DFT results

| formula | space group | method | result | experiment |
|---|---|---|---|---|
| NaSrFeH6 | F-43m | r²SCAN | magnetic moment per atom 0.00 μB per atom | - |
| MnHfAs | Pnma, #62 | r²SCAN | maximum local magnetic moment 2.92 μ_B; μ0M 0.00 T; abs(P(EF)) 0.0 %; magnetic energy difference ΔE = E_other − EFM (lowest-energy other order) -15 meV per magnetic atom | - |
| Ca3AuTl | I4mm | r²SCAN | volume 29.3 Å^3/atom | - |
| V2TeI2 | P-3m1 | r2SCAN+rVV10 | magnetic moment per atom 0.00 μB per atom | - |
| MgBaSi2O6 | P4/mmm, #123 | r2SCAN+U | ΔHf -3.11 eV/atom | - |
| V3Cl5F | P-1, #2 | r2SCAN+U+rVV10 | magnetic moment per atom 0.00 μB per atom | - |
| ThTe | P6_3/mmc, #194 | r²SCAN | G 32 GPa; E-modulus 85 GPa | - |
| ThYTeBr5 | Pm, #6 | HSE06 | theoretical min. direct gap 2.69 eV | - |
| Cu2GdSi2 | I4/mmm, #139 | r²SCAN | maximum local magnetic moment 7.08 μ_B; μ0M 0.00 T; abs(P(EF)) 0.0 %; magnetic energy difference ΔE = E_other − EFM (lowest-energy other order) -6 meV per magnetic atom | ordered moment = 7.2 μB (for Gd, give or take 0.4, at 2 K) |
| Hf2F | R-3m, #166 | r2SCAN+rVV10 | volume 18.0 Å^3/atom | - |
| YP5 | P2_1/m, #11 | HSE06 | theoretical min. direct gap 1.34 eV | - |
| CrAuS2 | R-3m, #166 | r²SCAN | G 32 GPa; E-modulus 86 GPa | - |
| TaCoSr2O6 | Fm-3m, #225 | r²SCAN | volume 11.7 Å^3/atom | - |
| Mo2Cr2Si2N7 | P-3m1, #164 | r²SCAN | volume 9.9 Å^3/atom | - |
| Heusler InCu2Sm | - | r²SCAN | volume 18.5 Å^3/atom | volume = 19.07 Å³/atom (diffraction) |
| Al8Mn4Y | I4/mmm, #139 | PBE | ΔHf -0.34 eV/atom | - |